{"formula": "trigonal Sn4Se5Te3", "sg": "No. 156", "xc": "PBE+D3(BJ)", "atomic volume [Å^3/atom]": 26.6}
{"formula": "orthorhombic GeSiO4", "sg": "No. 65", "case": "(100)-plane biaxial strain: -1%", "xc": "GGA-PBE", "atomic volume [Å^3/atom]": 8.7}
{"formula": "alpha-CsPbBr3", "case": "[111] axis strained uniaxially by -2.4%", "xc": "GGA-PBEsol", "atomic volume [Å^3/atom]": 40.5, "experimental value": "unstrained CsPbBr3 (Pm-3m): volume = 40.45 Å³/atom (diffraction)"}
{"formula": "orthorhombic Al3P2As", "sg": "No. 44", "case": "(001)-plane biaxial strain: +0.8%", "xc": "PET-MAD-S 1.6 (machine-learned potential)", "atomic volume [Å^3/atom]": 21.5}
{"formula": "tetragonal MgCdTe2", "sg": "No. 115", "case": "[001] axis strained uniaxially by -2.4%", "xc": "GGA-PBEsol", "atomic volume [Å^3/atom]": 34.2}
{"formula": "ScBiO3", "sg": "Cc", "case": "-2.4% biaxial strain in the (100) plane", "xc": "GGA-PBEsol", "atomic volume [Å^3/atom]": 13.1, "experimental value": "unstrained ScBiO3 (C2): volume = 13.73 Å³/atom (diffraction)"}
{"formula": "hexagonal MoSSe", "sg": "No. 187", "xc": "MACE-MPA-0+D3(BJ) (machine-learned potential)", "atomic volume [Å^3/atom]": 19.0}
{"formula": "Tl2Ga2SeTe3", "sg": "Fmm2", "case": "at 4.5 GPa", "xc": "PBE+D4", "atomic volume [Å^3/atom]": 25.9}